Computed values

Calculations on VS in P63/mmc with DFT (r2SCAN) yield a volume of 16 Å³ per atom. Experiment gives it a volume of 14.21 Å³/atom (diffraction).
Calculations on Na₂Y₂O(BO₃)₂ in P2₁/c, no. 14 with hybrid DFT (HSE06) yield a computed least direct gap of 6.22 eV and a computed band gap with spin-orbit coupling of 6.18 eV.
With a calculation of effective masses (r2SCAN on HSE06's structure, without spin-orbit coupling), we obtain for GaCl2 in Pnna a distance from the electrons' edge to the other spin's of 0.00 eV, an electrons' distance to the next band at their edge of 0.15 eV, a holes' least distance to the next band, among the states near their edge of 0.00 eV, a hole mass in the lightest direction of 9.42 mₑ, a hole mass in the heaviest direction of 16.98 mₑ and a distance from the holes' edge to the other spin's of 0.00 eV.
Calculations on Ba₂Ag₃In in Cm, no. 8 with DFT (r2SCAN) yield a mean ε2 of the transitions between bands from 800 to 2500 nm of 38.5, a mean absorption of a small sphere in water from 700 to 1350 nm of 6.1 μm² per μm³ and a mean absorption of a small sphere in water from 400 to 700 nm of 28.7 μm² per μm³.